Simulation summary

In experiments on C26H12F2N2O4 (P21/c), a = 16.538, b = 8.393, c = 7.205 Å (single crystal, 295 K, single-crystal X-ray diffraction, on the paper's own axes).
Task: estimate the HSE06+D3 result for C26H12F2N2O4 in No. 14 (pressure: 2 GPa).
Answer: lattice constant b 8.469 Å, lattice constant c 6.611 Å, density 1.786 g/cm³, mean distance to the nearest neighbour 1.193 Å, shortest distance from H to its first shell of neighbours 1.079 Å and longest distance from H to its first shell of neighbours 1.082 Å

Q: What does r2SCAN give for Ag3InGa2Se6 in No. 12 (under uniaxial strain of +4.5% in the [100] direction) (remark: doubtful: the cells may differ in a second way, such as a distortion that only some of them made, so their differences needn't come from the stated change)?
A: The lattice constant b is 11.34 Å, the lattice constant c is 6.845 Å, the mean distance to the nearest neighbour is 2.616 Å, the shortest distance from Ag to its first shell of neighbours is 2.625 Å, the longest distance from Ag to its first shell of neighbours is 3.030 Å and the mean transverse strain is -0.924 %.

Experimentally, C3H6NSb (C2/c) has a = 11.313, b = 6.175, c = 16.701 Å (single crystal, 173 K, single-crystal X-ray diffraction, on the paper's own axes).
Q: What does r²SCAN+D3(BJ) give for C3H6NSb in C2/c (remark: doubtful)?
A: The lattice constant b is 6.108 Å and the lattice constant c is 16.46 Å.

Q: What does r2SCAN give for CdRuGa in Cmcm (remark: doubtful)?
A: The lattice constant b is 10.35 Å and the mean distance from the Cd site to its 14 nearest neighbours is 3.033 Å.

Measurements on N2 (solid) at ambient pressure find a density of 1.03 g/cm³.
Task: estimate the r²SCAN+D3(BJ) result for N in No. 4 (pressure: 2 GPa).
Answer: lattice constant b 6.103 Å, density 1.480 g/cm³, shortest distance from N to its first shell of neighbours 1.106 Å, longest distance from N to its first shell of neighbours 1.106 Å and change in volume -19.07 %

Task: estimate the r2SCAN result for AgC2N3 in Cmcm.
Answer: lattice constant b 6.050 Å, lattice constant c 16.10 Å, density 3.358 g/cm³, mean distance to the nearest neighbour 1.333 Å, shortest distance from Ag to its first shell of neighbours 2.050 Å and longest distance from Ag to its first shell of neighbours 2.050 Å

Experimentally, C10H2CuF12O4 (P-1) has a = 5.428, b = 5.849 Å (100 K, crystal structure analysis, on the paper's own axes).
Q: What does r²SCAN+D3(BJ) give for C10H2CuF12O4 in No. 2 (pressure: 2 GPa) (remark: doubtful: two programs disagree under rVV10)?
A: The lattice constant b is 5.680 Å, the lattice constant c is 11.14 Å and the change in volume is -11.59 %.

Q: What does HSE06+D3 give for C6H5NO2 in P-1 (remark: doubtful: two programs disagree under rVV10)?
A: The lattice constant b is 7.143 Å and the lattice constant c is 7.517 Å.

Q: What does PBEsol give for CoZn in Pmmn (remark: doubtful)?
A: The lattice constant b is 3.357 Å and the lattice constant c is 5.354 Å.

Task: estimate the PBEsol result for Au2HgGeS3Se in Cm (remark: doubtful).
Answer: lattice constant b 7.910 Å, lattice constant c 6.862 Å and mean distance from the Au site to its 4 nearest neighbours 2.577 Å

When CO2 (dry ice, Pa-3) at ambient pressure is measured, the density is 1560 kg/m³.
Task: estimate the HSE06+D3 result for CO2 in No. 62 (pressure: 3 GPa).
Answer: lattice constant b 4.897 Å, lattice constant c 3.509 Å, density 1.974 g/cm³, mean distance to the nearest neighbour 1.161 Å, shortest distance from O to its first shell of neighbours 1.161 Å and longest distance from O to its first shell of neighbours 1.161 Å

Task: estimate the r²SCAN+D3(BJ) result for C6H9GaF3NO in No. 14 (remark: doubtful: two programs disagree under rVV10).
Answer: lattice constant b 7.549 Å and lattice constant c 13.79 Å

Q: What does r²SCAN+D3(BJ) give for Au2N4TeSe in No. 1 (remark: doubtful: two programs disagree under rev-vdW-DF2)?
A: The lattice constant b is 6.344 Å.

Experimentally, C20H24N4O10 (P-1) has a = 7.981, b = 12.549, c = 12.711 Å (single crystal, 90 K, single-crystal X-ray diffraction, on the paper's own axes).
Q: What does HSE06+D3 give for C20H24N4O10 in P-1 (remark: doubtful: two programs disagree under rVV10)?
A: The lattice constant b is 12.60 Å.

Task: estimate the PBEsol result for AlWN3 in Pmc21 (remark: doubtful).
Answer: lattice constant b 7.280 Å

Task: estimate the r²SCAN+D3(BJ) result for C8H18N2Te4 in No. 12 (remark: doubtful).
Answer: lattice constant b 7.479 Å

Q: What does HSE06+D3 give for AlSF in No. 38 (remark: doubtful: two programs disagree under rev-vdW-DF2)?
A: The lattice constant b is 5.883 Å.

Task: estimate the r2SCAN result for Ge6Se5Te in No. 12 (under uniaxial strain of +3% in the [100] direction) (remark: doubtful: the cells may differ in a second way, such as a distortion that only some of them made, so their differences needn't come from the stated change).
Answer: lattice constant b 4.019 Å, lattice constant c 11.56 Å, density 5.617 g/cm³, mean distance to the nearest neighbour 2.670 Å, shortest distance from Se to its first shell of neighbours 2.583 Å and longest distance from Se to its first shell of neighbours 3.207 Å

As measured, C4H5N3O2 (P1) has a = 3.898, b = 5.723, c = 6.267 Å (single crystal, 104.8 K, single-crystal X-ray diffraction, on the paper's own axes).
Q: What does r²SCAN+D3(BJ) give for C4H5N3O2 in No. 1?
A: The lattice constant b is 5.653 Å, the lattice constant c is 6.062 Å, the density is 1.624 g/cm³, the mean distance to the nearest neighbour is 1.171 Å, the shortest distance from H to its first shell of neighbours is 1.079 Å and the longest distance from H to its first shell of neighbours is 1.088 Å.

Experiment gives C2H2N2O (Pnma) a = 8.519, b = 5.427, c = 7.235 Å (single crystal, 293 K, single-crystal X-ray diffraction, on the paper's own axes).
Q: What does HSE06+D3 give for C2H2N2O in No. 62 (pressure: 1 GPa) (remark: doubtful: two programs disagree under rVV10)?
A: The lattice constant b is 5.087 Å and the change in volume is -6.748 %.

Q: What does r²SCAN+D3(BJ) give for C10H12P2O4 in No. 2 (pressure: 1 GPa) (remark: doubtful)?
A: The lattice constant b is 5.997 Å and the lattice constant c is 8.761 Å.

Q: What does r²SCAN+D3(BJ) give for C7H10O5 in No. 4 (pressure: 0.5 GPa) (remark: doubtful: two programs disagree under rVV10)?
A: The lattice constant b is 7.608 Å and the change in volume is -3.769 %.

Q: What does PBEsol give for YCoAl2 in Cmcm (remark: doubtful)?
A: The lattice constant b is 9.836 Å.

Q: What does r²SCAN+D3(BJ) give for C6H4N2Se in No. 14 (remark: doubtful: two programs disagree under rVV10)?
A: The lattice constant b is 7.736 Å.

Q: What does r²SCAN+D3(BJ) give for C10H16N2O3S4 in No. 15 (remark: doubtful: two programs disagree under rVV10)?
A: The lattice constant b is 3.984 Å.

Task: estimate the r2SCAN result for HFeOSe in No. 6 (remark: doubtful: two programs disagree under PBEsol).
Answer: lattice constant b 3.113 Å and longest distance from Fe to its first shell of neighbours 2.034 Å

Q: What does PBEsol give for Ge3NbO8 in Cmmm (remark: doubtful)?
A: The lattice constant b is 9.776 Å.

In the lab, C11H12FIN4O3 (P1) shows a = 5.26, b = 7.157, c = 9.013 Å (single crystal, 293 K, single-crystal X-ray diffraction, on the paper's own axes).
Task: estimate the r²SCAN+D3(BJ) result for C11H12FIN4O3 in No. 1 (pressure: 1 GPa) (remark: doubtful: two programs disagree under rVV10).
Answer: lattice constant b 6.698 Å

In experiments on C7H12Cl6N6O6 (C2), a = 17.865, b = 8.465, c = 6.117 Å (single crystal, 295 K, single-crystal X-ray diffraction, on the paper's own axes).
Task: estimate the r²SCAN+D3(BJ) result for C7H12Cl6N6O6 in No. 5.
Answer: lattice constant b 8.493 Å, lattice constant c 5.966 Å, density 1.873 g/cm³, mean distance to the nearest neighbour 1.237 Å, β of the conventional cell 98.77 ° and shortest distance from C to its first shell of neighbours 1.237 Å

Q: What does HSE06 give for CsLiTeBr4Cl2 in C2 (at 2 GPa) (remark: doubtful: two programs disagree under PBEsol)?
A: The lattice constant b is 11.93 Å.

When AmI2 (P21/c) is measured, a = 7.677, b = 8.311, c = 7.925 Å (diffraction, on the paper's own axes) and the density is 6.6 g/cm³ (EuI2 type).
Q: What does PBEsol give for AmI2 in No. 14?
A: The lattice constant b is 8.058 Å, the lattice constant c is 7.687 Å, the density is 7.427 g/cm³, the mean distance to the nearest neighbour is 3.197 Å and the β of the conventional cell is 97.52 °.

Q: What does r²SCAN+D3(BJ) give for ZnHg3P8 in C2/m (+0.75% biaxial strain in the (100) plane)?
A: The lattice constant b is 6.623 Å, the mean distance to the nearest neighbour is 2.287 Å, the shortest distance from Hg to its first shell of neighbours is 2.473 Å and the longest distance from Hg to its first shell of neighbours is 2.485 Å.